Calculations on ordered CdSe0.25Te0.75 [R3m, rhombohedral] with DFT (PBEsol) yield a lattice parameter a of 4.527 Å and a unit cell dimension c of 44.31 Å.

Calculations on ordered Ga0.5Al0.5Sb0.75As0.25 [Pm, monoclinic] with PET-OMAD-S (machine-learned potential) yield a bulk modulus K of 52 GPa.

Calculations on tetragonal zirconium oxide with PBE0@PBE yield a calculated smallest direct gap of 6.905 eV. In the lab, ZrO2 (tetragonal, P42/nmc) shows a smallest direct gap of 5.87 eV (film, nanostructure, 5 nm layers in Al2O3 nanolaminate, Al2O3 absorption subtracted, optical transmission and reflection).

Calculations on a free-standing 2D crystal of ordered Zn0.25Cd0.75Se [I-42m, tetragonal] (2-layer) with DFT-LDA yield a VBM depth below vacuum of 5.96 eV.

With PET-OMAD-S (machine-learned potential), we obtain for the point defect In_Sn in SnCoO2 [R-3m, rhombohedral] (1 out of 7) a substitutional energy of -0.16 eV.

With PW91, we obtain for ordered Cs2Te2.5Se0.5 [Cm, monoclinic] a hole effective mass (harmonic mean over directions) of 1.853 mₑ.

Calculations on HfMoC [P3m1, trigonal] with WC yield a D(E) averaged from about 0.4 eV below to about 0.4 eV above EF of 0.608 states/eV per atom.

With r2SCAN meta-GGA, we obtain for the point defect Sn_Si (site 1 of 2) in ordered Ge0.25Si0.75O2 [C2, monoclinic] (1 out of 6) a lattice parameter a of 7.164 Å, a lattice parameter b of 7.129 Å, a unit cell dimension c of 7.056 Å, an average nearest-neighbor distance at the 4-coordinate dopant site of 1.924 Å and a ΔV_atom/V_atom of 4.541 %.

With r2SCAN meta-GGA, we obtain for the neutral point defect V_O (site 6 of 8) in silicon(IV) oxide [P1, triclinic] (24-atom supercell) a calculated largest eigenvalue gap in the neighborhood of the Fermi level of 5.853 eV and a calculated E_LUMO − E_HOMO of 5.853 eV. When undoped SiO2 (amorphous, fused silica) is measured, the band gap is 9.0 eV (298 K).

Calculations on the (100) face of ordered Cd0.2Hg0.8Te [I-4m2, tetragonal] (slab thickness = 4.7 Å) with DFT (PBE) yield a conduction band minimum below the vacuum level of 3.85 eV.

With PBE+D3(BJ), we obtain for the (11-20) face of In2GaSbAs2 [P3m1, trigonal] (slab thickness = 6.6 Å) (remark: doubtful: it includes the strain energy of another functional's geometry) a surface energy σ of 0.66 J/m².

Calculations on the (10-10) face of mercury(II) sulfide [P6_3mc, hexagonal] (slab thickness = 7.4 Å) with PET-OMAD-S (machine-learned potential) yield a surface energy σ of 0.23 J/m².

Calculations on a sheet of Mo4SeS5Te2 with r2SCAN meta-GGA yield a mean nearest-neighbour distance of 2.463 Å, an out-of-plane distance between the outermost atoms of 3.916 Å, a lattice parameter a of 3.292 Å, a lattice parameter b of 11.33 Å, an avg. distance from S to its 3 NNs of 2.412 Å and an avg. distance from Se to its 3 NNs of 2.524 Å.

Calculations on the (001) face of AgAl3 [C2/m, monoclinic] (slab thickness = 14.9 Å) with DFT (PBE) yield a work function φ of 4.24 eV.

Calculations on the (11-20) face of CaCd2As2 [P-3m1, trigonal] (slab thickness = 8.9 Å) with BLYP yield a calculated bandgap of 0.37 eV.

Calculations on the (001) face of Ga2Al2GeO8 [C2/m, monoclinic] (slab thickness = 22.9 Å) with DFT-LDA yield a VBM depth below vacuum of 7.03 eV.

Calculations on the (10-10) face of wurtzite cadmium monoxide [P6_3mc, hexagonal] (slab thickness = 6.2 Å) with DFT (PBE) (remark: doubtful: it includes the strain energy of another functional's geometry) yield a surface energy σ of 0.86 J/m². Experiment gives CdO (Fm-3m) a mean surface energy of 0.5 J/m² (rough surface enthalpy from heat of dissolution of powder, heat of solution calorimetry).

Calculations on a film, in (010) orientation, of strontium dichloride (slab thickness of about 13 Å) with DFT (PBEsol) yield a lattice parameter a of 4.444 Å, a lattice parameter b of 6.578 Å, a mean nearest-neighbour distance of 2.833 Å and an out-of-plane distance between the outermost atoms of 12.21 Å.

Calculations on In2CS [R3m, rhombohedral] with DFT (PBE) yield a lattice parameter a of 3.840 Å, a unit cell dimension c of 20.11 Å, a mass per unit volume of 5.310 g/cm3, a mean nearest-neighbour distance of 2.293 Å and a shortest interatomic distance d_min of 2.174 Å.

With revTPSS, we obtain for the neutral point defect V_Cs in CsHg2 [Fd-3m, cubic] (24-atom supercell) (remark: doubtful) a D(E) averaged from about 0.4 eV below to about 0.4 eV above EF of 0.630 states/eV per atom.

With MACE-MPA-0 (machine-learned potential), we obtain for the point defect Pb_In (site 1 of 2) in ordered In0.5Ga0.5P [P3m1, trigonal] (1 out of 8) a substitutional energy of 1.29 eV.

Calculations on the (100) surface of NbPO5 [P4/nmm] (9.7 Å film) with DFT (PBEsol) yield a conduction band minimum below the vacuum level of 5.30 eV.

Calculations on a film, in (110) orientation, of nickel (slab thickness of about 7 Å) with DFT (PBE) yield a D(E) averaged from about 0.2 eV below to about 0.2 eV above EF of 1.669 states/eV per atom, a spin polarization near the Fermi level of -82.17 % and a largest local spin magnetic moment μ_spin of 0.792 μ_B.

Calculations on B2NP [R3m, rhombohedral] with HSE06@PBE yield a calculated smallest direct gap of 2.311 eV.

With DFT (PBEsol), we obtain for BaMnAu2 [P4/mmm, tetragonal] a formation energy per atom of -0.16 eV per atom.

Calculations on titanium(II) selenide [Pnma, orthorhombic] with PET-OMAD-S (machine-learned potential) yield a volume per atom of 16.8 A^3/atom. In experiments on TiSe (Pnma), the volume is 17.56 Å³/atom (diffraction).

Calculations on Pb substituting for Ga in InGaSSe [P-6m2] (12.5% Pb) with rVV10 (remark: doubtful: the moment doesn't fit the electron count, so bands are partly filled on this k-mesh) yield a total magnetic moment per cell of 0.556 μ_B and a largest local spin magnetic moment μ_spin of 0.070 μ_B.

With PET-MAD-S 1.6 (machine-learned potential), we obtain for the neutral point defect V_Se in a sheet of platinum(IV) selenide (in the platinum-rich limit, using a cell of 36 atoms) a formation energy of 1.81 eV.

Calculations on the point defect C_N in γ-trisilicon tetranitride [Fd-3m, cubic] (3.12% C doping) with r2SCAN meta-GGA yield a calculated largest eigenvalue gap in the neighborhood of the Fermi level of 3.023 eV and a calculated E_LUMO − E_HOMO of 0.000 eV. When undoped Si3N4 (c (cubic), Fd-3m) is measured, the band gap is 4.8 eV.

Calculations on ordered Ga0.8Al0.2Sb [Imm2, orthorhombic] with PET-OMat-S (machine-learned potential) (remark: without LO-TO splitting) yield a highest Γ-point phonon frequency of 308 1/cm.

With r2SCAN meta-GGA, we obtain for AuCuSn2 [P3m1, trigonal] a lattice parameter a of 4.254 Å and a unit cell dimension c of 15.86 Å.

Calculations on antimony(III) selenide [Pnma, orthorhombic] with PBE+D3(BJ) yield a volume per atom of 26.4 A^3/atom. As measured, Sb2Se3 (Pnma) has a volume of 26.92 Å³/atom (diffraction).